| Formula | Symmetry | System | Theory | Result | expt. |
|---|---|---|---|---|---|
| ThOSe | P4/nmm | on the r2SCAN structure | r2SCAN with spin-orbit coupling | calculated smallest direct band-gap energy E_g,dir 1.03 eV | band gap = 1.65 eV (single crystal, single-crystal optical absorption) |
| C15 Zn2Hf | Fd-3m | - | r2SCAN+D3 | lattice parameter a 7.243 angstrom | a = 7.32 Å (experimental value quoted from Drašner and Blažina) |